Computed values

Within DFT-PBEsol, CaLaSe<sub>2</sub> (P4/mmm) (+1.5% (001) biaxial strain) is found to have a volume of 27.2 Å³ per atom.
GaBPAs (R3m) was studied in DFT-r2SCAN, where its lowest optical phonon at the zone centre (negative if imaginary) equals 107.6 cm⁻¹.
Ba<sub>6</sub>GaBiSb (P-6) was studied in DFT-r2SCAN, where its energy of formation equals -0.79 eV per atom.
La<sub>2</sub>ScFeO<sub>6</sub> (P-6m2) was studied in SevenNet-0 (machine-learned potential), where its elastic constant C11 equals 145.5 GPa, its elastic constant C12 equals 99.66 GPa, its elastic constant C13 equals 63.81 GPa, its elastic constant C33 equals 284.0 GPa and its elastic constant C44 equals -31.44 GPa.
Rb<sub>3</sub>SiTe<sub>3</sub> (C2/m) was studied in DFT-PBEsol, where its hole mass (harmonic mean over directions) equals 0.829 m_e, its shear modulus (Hill average) equals 8.39 GPa, its Young's modulus (Hill average) equals 21.06 GPa, its Poisson's ratio (Hill average) equals 0.254 and its longitudinal speed of sound in a polycrystal equals 2.535 km/s.
Within DFT-r2SCAN, CaWS<sub>4</sub> (I4<sub>1</sub>/a) is found to have an onset of strong absorption (10 per μm) of 2.007 eV, a reflectance at 589 nm of 33.43 %, a refractive index at 589 nm of 3.619, an extinction coefficient at 589 nm of 0.642, a refractive index at 193 nm of 1.688 and an extinction coefficient at 193 nm of 1.701.
La4Cd4SiGe3 (C2) was studied in DFT (LDA) (remark: doubtful: it includes the strain energy of another functional's geometry), where its energy of formation equals -0.56 eV per atom.
Within PET-OMat-S (machine-learned potential), Cu<sub>2</sub>InBSe<sub>4</sub> (Ama2) is found to have an energy of formation of -0.22 eV per atom.
Ce<sub>2</sub>S<sub>2</sub>Te (P-3m1) was studied in WC, where its net moment equals 0.40 μB per atom.
Cs<sub>2</sub>KVBr<sub>6</sub> (Fm-3m) (ferromagnetic) was studied in WC, where its volume equals 35.0 Å³ per atom.
CaCd2S3 (C2/m) was studied in WC, where its mean electron mass equals 0.42 electron masses.
Within DFT-HSE06, zinc selenide (P4<sub>2</sub>/mnm) (-1.5% (100) biaxial strain) is found to have a mean electron mass of 0.15 electron masses. Experiment gives unstrained ZnSe (F-43m) an electron mass of 0.13 m_e.
Within MACE-MPA-0 (machine-learned potential), Sc<sub>2</sub>Pd<sub>9</sub>Ga (P4/mmm) is found to have a bulk modulus of 136 GPa.
Within DFT-r2SCAN, an ultrathin sheet of vanadium triiodide (remark: doubtful: the cells may be in different spin or electronic states, so their differences needn't come from the stated change) is found to have a largest spin moment on one atom of 2.114 μB.
BaCoGa<sub>6</sub> (P4/mmm) was studied in MS-PBEl, where its computed band gap equals 0.00 eV.
C4H9NO2Se (P-1) (at 6 GPa) was studied in HSE06+D3(BJ), where its computed band gap equals 4.77 eV.
trigonal selenium (P3<sub>2</sub>21) was studied in rev-vdW-DF2 (remark: doubtful: it relaxed to a cell whose proportions differ from the given one's by over 8%), where its elastic constant C33 equals 92.70 GPa, its elastic constant C44 equals 33.74 GPa and its Poisson's ratio (Hill average) equals 0.234. When Se (P3221) is measured, the C33 is 74.1 GPa (hexagonal, single crystal, 300 K), the C44 is 18.3 GPa (single crystal) and the Poisson's ratio is 0.27 (from measured elastic constants, ultrasonic).
Hg2K2SSeTe (Cm) was studied in MACE-MPA-0 (machine-learned potential), where its volume equals 33.9 Å³ per atom.
Within DFT-PBEsol, RuIn<sub>3</sub> (P4<sub>2</sub>/mnm) (-0.8% [100] uniaxial strain) is found to have a volume of 22.0 Å³ per atom.
Within DFT-r2SCAN, Al<sub>5</sub>PSb<sub>4</sub> (I-4) is found to have a hole mass (harmonic mean over directions) of 0.262 m_e.
Ti<sub>2</sub>Ru<sub>3</sub>IrCo<sub>2</sub> (Pmm2) was studied in SevenNet-0 (machine-learned potential) (remark: doubtful: it relaxed to a cell whose proportions differ from the given one's by over 8%), where its lowest optical phonon at the zone centre (negative if imaginary) equals 73.14 cm⁻¹.
Fe<sub>5</sub>Co<sub>2</sub>Pd (I-4m2) (+1% (001) biaxial strain) was studied in SevenNet-0 (machine-learned potential) (remark: doubtful: it relaxed to a cell whose proportions differ from the given one's by over 8%), where its energy relative to the unstrained cell equals 1.047 meV/atom and its mean in-plane stress, positive in tension equals 1.490 GPa.
Within DFT-PBEsol, Sr<sub>2</sub>AgAuBi<sub>2</sub> (P-4m2) (+1% [100] uniaxial strain) is found to have a computed band gap of 0.00 eV.
C<sub>8</sub>H<sub>28</sub>F<sub>6</sub>N<sub>2</sub>O<sub>4</sub>V<sub>2</sub> (P-1) (pressure: 0.5 GPa) was studied in r2SCAN+D3(BJ)+SOC, where its net moment equals 0.04 μB per atom.